DFT results

LDA run on Cs3RbI4 (Pm-3m) finished: formation energy = -1.97 eV/atom
PBE run on Hf2Ni (I4/mcm) finished: density of states within about 0.2 eV of the Fermi level = 0.988 states/eV per atom
PBEsol run on alpha-Sc, -4.5% [0001] uniaxial strain, lateral dimensions fixed finished: lowest optical phonon at the zone centre (negative if imaginary) = 149.3 cm⁻¹, resistivity from phonons at 300 K (in the basal plane) = 53.06 μΩ cm, resistivity from phonons at 300 K (along c) = 19.43 μΩ cm, electron-phonon coupling constant λ = 0.486, electrons' mean free path at 300 K = 2.666 nm; vs experiment: unstrained Sc (P63/mmc): resistivity = 70.9 μΩ cm (in the basal plane, 295 K, handbook value); unstrained Sc (hcp, P63/mmc): resistivity = 30 μΩ cm (along c, 298 K)
PBE run on RuPtAgAl (F-43m) finished: density of states within about 0.2 eV of the Fermi level = 0.914 states/eV per atom, mean Fermi velocity = 3.394 10⁵ m/s
PBEsol run on Hf2Ge (I4/mcm), +1.5% (001) biaxial strain finished: resistivity times mean free path, ρλ (along c) = 10.36 10⁻¹⁶ Ω m², mean in-plane stress, positive in tension = 4.106 GPa
PBEsol run on GaBP2 (P-4m2), -0.5% (001) biaxial strain finished: strain normal to the (001) plane = 0.325 %
LDA run on Mg3HgSe4 (P-43m) finished: formation energy = -0.98 eV/atom
PBEsol run on Rb3KF4 (Pm-3m) finished: birefringence (extraordinary less ordinary index) = 0.000